DFT results

Crystal, Space group, System, Functional, Remark, Result, lab value
(110)-oriented Nb4Mo surface, I4/m, film thickness 10.3 Å, DFT-PBEsol, -, work function 3.78 eV, -
RhNiCu6, P4/mmm, "substitutional Fe impurity at the Cu site (FeCu) (next to 8 Cu and 4 Rh), 1/24 substitution", PET-OMat-S (machine-learned potential), -, energy of substitution -0.24 eV, -
La5Ag2Sn, I4/mcm, "substitutional K impurity at the La site (KLa) (12-fold site), 1/20 substitution", PET-MAD-S 1.6 (machine-learned potential), -, energy of substitution 1.14 eV, -
Al2B2P3As, P3m1, "(11-20) surface, 8.8 Å film", N12, -, calculated Eg^dir 1.030 eV, -
calcium hydride, Fm-3m, -, DFT (r2SCAN), -, volume per atom 13.3 A^3/atom, "CaH2 (Pnma): volume 12.25 Å³/atom (150 K, diffraction)"
Ca2Zn3In, Cm, "(010) surface, 6.8 Å film", DFT-PBEsol, -, γ_surf 0.97 J/m2, -
MnPdNiAu, I-4m2, -, DFT-PBEsol, -, unit-cell parameter a 3.838 Å; cell length c 7.483 Å, -
zinc orthovanadate, Cmce, "substitutional Hf impurity at the vanadium site (Hf(V)), 1/4 substitution", hybrid DFT (HSE06), doubtful: it includes the strain energy of another functional's geometry, energy of substitution 0.72 eV, -
IrCu2Al4, Cmmm, "substitutional Ag impurity at the Cu site (AgCu), dopant: Ag, 12.5%", r²SCAN+SOC, -, N(E) within ~0.4 eV of EF 0.207 states/eV per atom, -
(100)-oriented ZrCuGa surface, Pnma, film thickness 6.5 Å, DFT-PBEsol, -, work function 4.61 eV, -
Ca2AuCuP2, P-6m2, "neutral P-site vacancy (VP) (next to 3 Cu), 24-atom cell, μi = μi(pure element)", r²SCAN+SOC, -, formation energy 4.05 eV, -
L10 VIr, P4/mmm, "substitutional Ge impurity at the Ir site (Ge(Ir)), 1/16 substitution", r²SCAN+SOC, -, N(E) within ~0.4 eV of EF 0.930 states/eV per atom, -
(100)-oriented Ta4VGe3 surface, I4/mcm, film thickness 10.0 Å, r²SCAN+SOC, doubtful: it includes the strain energy of another functional's geometry, γ_surf 2.60 J/m2, -
Zn2SeTe, Pmm2, "neutral Se-site vacancy (VSe) (site 2 of 2), 24-atom cell, μi = μi(pure element)", LAK, doubtful: it includes the strain energy of another functional's geometry, formation energy 3.55 eV, -
Li2TlMnBr6, P-1, -, DFT-PBEsol, -, E_form -1.15 eV/atom, -
(101)-oriented Nb5Se4 surface, I4/m, film thickness 6.4 Å, hybrid DFT (HSE06), doubtful: it includes the strain energy of another functional's geometry, γ_surf 1.31 J/m2, -